Calculated properties

compound; symmetry; system; theory; result; experiment
Cd2 Hg2 Se5 Zn1; I4̄m2, no. 119; uniaxially strained by +2% along [001], zero transverse strain; HSE; "computed smallest valence-to-conduction band gap at the same k-point 0.713 eV; strain energy 2.062 meV atom⁻¹; uniaxial tensile stress (negative in compression) 1.331 GPa"; -
Ba1 Mg1 Sr2 Te4; Imma, no. 74; -; BLYP; computed VBM–CBM gap 1.4 eV; -
In1 Si1 Te3; P3̄1m, no. 162; shear strain of +1.5% between the [112̄0] and [11̄00] directions; r2SCAN+D3(BJ); computed VBM–CBM gap 0.6 eV; -
C1 Ge1 Si6; Cmm2, no. 35; -; rev-vdW-DF2; density of states within about 0.2 eV of the Fermi energy 0.051 states/eV per atom; -
Li5 O5 Sb1; C2/m, no. 12; same cell size and shape as Li₅BiO₅; r2SCANh; computed VBM–CBM gap 4.3 eV; -
Mo3 S8 Zr1; Imm2, no. 44; -; r2SCAN+D3(BJ); ΔHf -1.1 eV per atom; -
Ca1 Cl6 Rb1 Sb1; P312, no. 149; -; PET-OMat-S (machine-learned potential); bulk elastic modulus 12 GPa; -
SRO; Imma, no. 74; biaxial ε∥ = +1%, (010) plane; PET-OMat-S (machine-learned potential); volume 13 Å^3/atom; unstrained SrRuO3 (Pnma): volume = 12.08 Å³/atom (diffraction)
Cs2SiF6; Fm-3m; -; HSE; computed VBM–CBM gap 9.4 eV; -
Mo1 O8 Si1 Y2; I4̄, no. 82; -; MACE-MPA-0 (machine-learned potential); "elastic modulus C11 208.4 GPa; elastic modulus C12 187.1 GPa; elastic modulus C13 98.37 GPa; elastic modulus C33 229.6 GPa; elastic modulus C44 26.69 GPa"; -
GaAl2BSb4; Imm2; -; r²SCAN; volume 26 Å^3/atom; -
wolframite-type zinc tungstate; -; uniaxially strained by +2% along [001], zero transverse strain; HSEsol; computed smallest valence-to-conduction band gap at the same k-point 4.385 eV; -